Computed values

GeSiO4 [I-4m2], on the lattice of SnSiO4 by HSE06 → calculated bandgap 3.56 eV
ordered Sn$_{0.5}$Ge$_{0.5}$ [Imm2], +1% biaxial strain in the (001) plane, other dimensions held by PBE → calculated bandgap 0.00 eV
molybdenum ditelluride, free-standing 2D crystal by HSE03 → calculated bandgap 1.38 eV
PbS4Si [I-4] by HSE06 → calculated bandgap 1.66 eV
ordered PbZr$_{0.5}$Ti$_{0.5}$O$_3$ [I4mm] by PBEsol → calculated bandgap 2.19 eV
RuCo2Si6 [P-3m1], at 10 GPa by PBE → calculated bandgap 0.00 eV
tin disulfide, free-standing 2D crystal by HSE06 → calculated bandgap 2.45 eV
wurtzite aluminum phosphide by HSE06 → calculated bandgap 2.68 eV [lab value: AlP (F-43m): band gap 2.43 eV]
Ruddlesden-Popper Sr2ZrO4 [I4/mmm], +1% uniaxial strain along [110], other dimensions held by HSE06@PBE → calculated bandgap 5.10 eV
Sb$_2$PI [P3m1], at 6 GPa by r²SCAN+rVV10 → calculated bandgap 0.00 eV
β-silicon nitride by PBEsol → calculated bandgap 4.14 eV [lab value: Si3N4 (amorphous): band gap 5.0 eV (298 K)]
Hf3Ni2Si3 [Cmcm], +1.5% biaxial strain in the (001) plane by r²SCAN → calculated bandgap 0.00 eV
BaPb$_3$ [R$\bar{3}$m], -0.75% biaxial strain in the (0001) plane by r²SCAN → calculated bandgap 0.00 eV [lab value: unstrained BaPb3 (R-3m): band gap 0 eV (a metal, no gap)]
Rh2NiSn [Fm-3m] by WC → calculated bandgap 0.00 eV
Y3Si6N11 [P4bm], +1% biaxial strain in the (001) plane, other dimensions held by PBEsol → calculated bandgap 3.02 eV
YScAs2 [P4/mmm] by PBEsol → calculated bandgap 0.00 eV
SiC$_7$ [P$\bar{6}$m2] by GFN1-xTB (tight binding) → calculated bandgap 0.00 eV
tetragonal silicon disulfide, -4.5% uniaxial strain along [100] by HSEsol → calculated bandgap 3.68 eV
ordered Sn$_{0.1}$Si$_{0.4}$Ge$_{0.5}$ [I$\bar{4}$m2], +3% biaxial strain in the (001) plane, other dimensions held by HSE06 → calculated bandgap 0.72 eV
HfSSe, sheet, +1.6% uniaxial strain along a shortest lattice vector by PBE → calculated bandgap 0.81 eV
YScSi2O7 [C2], +0.8% biaxial strain in the (100) plane by PBEsol → calculated bandgap 4.70 eV
lead metastannate [P4mm] by TPSS → calculated bandgap 1.50 eV [lab value: PbSnO3 (Fd-3m): band gap 2.8 eV (powder, UV-vis diffuse reflectance)]
VSn$_4$S$_9$Se [P3m1], +2.4% biaxial strain in the (0001) plane, other dimensions held by LDA → calculated bandgap 0.00 eV
lead magnesium tungstate [Fm$\bar{3}$m] by GLLB-SC → calculated bandgap 4.03 eV